First-principles data

Bi$_{2}$Sn$_{3}$I$_{6}$ (bismuth tin iodide) [P$\bar{3}$m1, no. 164] / r²SCAN+rVV10 / formation energy: -0.41 eV/atom
Lu2IrGe2 [C2/m] / r2SCAN / formation energy: -0.97 eV/atom
Zn$_{2}$GaSbN$_{4}$ [I$\bar{4}$, no. 82] / r²SCAN+D4 / formation energy: -0.22 eV/atom
CsPb2ScO6 [P-31m] / r²SCAN+rVV10 / formation energy: -1.81 eV/atom
layered LiRhO$_{2}$ / PBE / formation energy: -1.22 eV/atom
RbSiF$_{5}$ [I$\bar{4}$, no. 82] / HSE06 / formation energy: -3.23 eV/atom
LaLuS3 [Pnma] / PBE / formation energy: -2.11 eV/atom
beta-YbAlB$_{4}$ / r2SCAN / formation energy: -0.50 eV/atom
Cs$_{2}$InPaO$_{5}$ (cesium indium protactinium oxide) [Imma, no. 74] / r2SCAN / formation energy: -2.50 eV/atom
chalcopyrite copper gallium diselenide / PBEsol / formation energy: -0.46 eV/atom [observed: formation enthalpy = -316.6 kJ/mol]
ordered BaHf$_{0.25}$Ti$_{0.75}$O$_{3}$ [R3m, no. 160] / r²SCANh / formation energy: -3.49 eV/atom
BiTeCl [P63mc] / r²SCAN+rVV10 / formation energy: -0.72 eV/atom [observed: formation enthalpy = -165 kJ/mol (give or take 0.023, at 298 K, from vapour pressures)]
Rb3InSn4 [Cmcm] / r2SCAN / formation energy: -0.27 eV/atom
Zn$_{3}$NiO$_{4}$ (zinc nickel oxide) [Pm$\bar{3}$m, no. 221] / r²SCAN+U / formation energy: -1.51 eV/atom
KSr2GdS4 [I4/mmm] / r2SCAN / formation energy: -2.23 eV/atom
intermetallic Ca$_{2}$Rh$_{2}$Be [C2/c, no. 15] / r2SCAN / formation energy: -0.43 eV/atom
Sr$_{2}$Co$_{2}$O$_{5}$ (strontium cobalt oxide) [P2$_{1}$, no. 4] / r2SCAN / formation energy: -2.10 eV/atom
CsAgTe (cesium silver telluride) [P6$_{3}$/mmc, no. 194] / r²SCAN+rVV10 / formation energy: -0.77 eV/atom
intermetallic Ca$_{3}$Ni$_{5}$Ga [P$\bar{1}$, no. 2], NSP calculation / r2SCAN / formation energy: -0.23 eV/atom
Rb$_{3}$YCl$_{6}$ (rubidium yttrium chloride) [R$\bar{3}$c, no. 167] / HSE06 / formation energy: -2.31 eV/atom
ScPt5P [P4/mmm] / r2SCAN / formation energy: -0.92 eV/atom
sodium tantalum chloride (NaTaCl$_{6}$) [P$\bar{3}$1c, no. 163] / r²SCAN+rVV10 / formation energy: -1.78 eV/atom [observed: NaTaCl6 (phase not stated): formation enthalpy = -1288.6 kJ/mol (single crystal, 298 K)]
RbRhSb (rubidium rhodium antimonide) [P4/nmm, no. 129] / PBE / formation energy: -0.39 eV/atom
OsCl4 [Cmmm] / r²SCAN+rVV10 / formation energy: -0.68 eV/atom [observed: OsCl4 (phase not stated): formation enthalpy = -60.9 kcal/mol (298 K)]